| Formula | Symmetry | System | Theory | Remark | Mean atomic volume [Å^3/atom] | measured |
|---|---|---|---|---|---|---|
| tetragonal Nb2Mn | I4/mcm | - | HISS | - | 17.5 | - |
| tetragonal AlBP2 | P-4m2 | -1.5% uniaxial strain along [110] | PBEsol+D3(BJ) | - | 15.3 | - |
| KRbTlI3 | C2/c | - | DFT (PBEsol) | - | 44.0 | - |
| cubic Ba2ZrSnO6 | Fm-3m | - | PET-OMat-S (machine-learned potential) | - | 14.9 | - |
| trigonal CaMg7O8 | P3m1 | - | MACE-MPA-0+D3(BJ) (machine-learned potential) | - | 12.4 | - |
| monoclinic Sr2CrNbO6 | C2/m | - | HSE12 | not the ground state | 12.1 | - |
| trigonal MoPt2Au2 | P-3m1 | - | r2SCAN meta-GGA | - | 16.2 | - |
| rhombohedral Ag2Ni3Sn2 | R-3m | - | HSE06 hybrid DFT | - | 15.8 | - |
| Cu2Ag2Zn | I4/mmm | - | optB86b-vdW | - | 14.3 | - |
| trigonal TiO2 | P3_221 | - | DFT-LDA | - | 19.2 | TiO2 (P42/mnm): volume = 10.41 Å³/atom (diffraction) |
| trigonal Mg2Y3Al | P-3m1 | - | r2SCAN meta-GGA | - | 26.0 | - |
| monoclinic Ra4S3O | C2/m | - | r2SCAN+rVV10 | - | 31.5 | - |
| ZnCdHg2SeS2Te | Pm | - | DFT (PBEsol) | - | 26.5 | - |
| tetragonal KNbO3 | - | - | r2SCAN meta-GGA | - | 13.0 | volume = 12.98 Å³/atom (diffraction) |
| Rb2LaAgI6 | P-3m1 | - | HSE06 hybrid DFT | - | 46.0 | - |
| monoclinic CdZn2SeTe2 | P2 | - | r2SCAN meta-GGA | - | 25.8 | - |
| Ge | - | - | GFN1-xTB (tight binding) | - | 24.4 | volume = 22.64 Å³/atom (298 K, diffraction) |
| ZnN | F-43m | - | rVV10 | - | 12.2 | - |
| zincblende BeS | F-43m | -2% biaxial strain in the (110) plane | PET-OMat-S (machine-learned potential) | - | 14.1 | - |
| B4PAsSb2 | R3m | +0.5% uniaxial strain along [11-20] | HSE06 hybrid DFT | - | 15.2 | - |
| trigonal ZnHg2SeTe2 | P3m1 | - | r2SCAN+D3(BJ) | - | 30.6 | - |
| LaInSi2 | P-3m1 | - | r2SCAN meta-GGA | - | 23.8 | - |
| tetragonal La3NiAg2 | P4/mmm | - | r2SCAN meta-GGA | - | 25.7 | - |
| Mn2GaGe | I4mm | - | PET-OMat-S (machine-learned potential) | - | 13.7 | - |